Compound	Space group	Case	measured	Method	Remark	Result
tetragonal BaCoNiP2	I-4m2	-	-	r2SCAN	-	formation energy from the elements -0.87 eV/atom
orthorhombic TiCoIrAl	Pmmm	-	-	PBEsol	-	magnetization M 0.22 μB/atom
hexagonal TiAg5	P-62m	lattice parameters set to ScAg5 values	-	r2SCAN	-	intrinsic resistivity at 300 K 33.5 μΩ cm
Al6PAs5	C222	-1.5% biaxial strain in the (001) plane	-	LDA	-	calculated smallest direct gap 1.404 eV
tetragonal K2FeGeTe4	I-42m	uniaxial [001] strain of +1%	-	PBEsol	-	magnetization M 0.50 μB/atom
Ga2AlAs3	P3m1	at 2 GPa	-	r2SCAN	without LO-TO splitting	highest-frequency Γ mode without LO–TO splitting 381 cm⁻¹
beta-moly disilicide	P6_222	-	MoSi2 (I4/mmm): highest zone-centre phonon = 440 cm⁻¹ (Raman scattering)	PBEsol	without LO-TO splitting	highest-frequency Γ mode without LO–TO splitting 417 cm⁻¹
hexagonal lanthanum indium oxide	P6_3/mmc	ε = -3% along [11-20], all other strain components zero	-	r2SCAN	-	calculated smallest direct gap 3.100 eV
trigonal sodium yttrium sulfide	P-3m1	-	NaYS2 (R-3m): band gap = 4.01 eV (doped, band edge in photoluminescence excitation)	SOGGA	-	calculated electronic band gap 2.08 eV
hexagonal SrPt2Hg3	P6/mmm	+2.25% [0001]/[11-20] shear strain	-	PBEsol	-	mean nearest-neighbor separation 2.859 Å; distance from mercury to the closest atom in its first coordination shell 2.743 Å; largest Hg–ligand distance in the first coordination shell 2.958 Å
RbCl	P63/mmc	-	RbCl (Fm-3m): Young's modulus = 19 GPa (polycrystal, 298 K), longitudinal speed of sound = 3.08 km/s (at 298 K); RbCl (rock salt, Fm-3m): shear modulus = 7.63 GPa (295 K, Hill average from single-crystal stiffnesses, ultrasonic pulse), Poisson's ratio = 0.295 (298 K, Hill average of single-crystal elastic constants, ultrasonic pulse)	PBEsol	-	Hill shear modulus 7.93 GPa; modulus of elasticity (Hill average) 20.47 GPa; relative energy (rocksalt phase = 0) 22.52 meV atom⁻¹; Poisson's ratio (Hill) 0.292; longitudinal sound speed in the polycrystalline material 3.058 km/s
trigonal MgCd2S2Te	P3m1	-	-	HSE06	-	length of lattice vector a 4.265 Å; lattice parameter c 10.55 Å; mass per unit volume 4.404 g/cm3; mean nearest-neighbor separation 2.581 Å; distance from tellurium to the closest atom in its first coordination shell 2.754 Å; largest Te–ligand distance in the first coordination shell 2.797 Å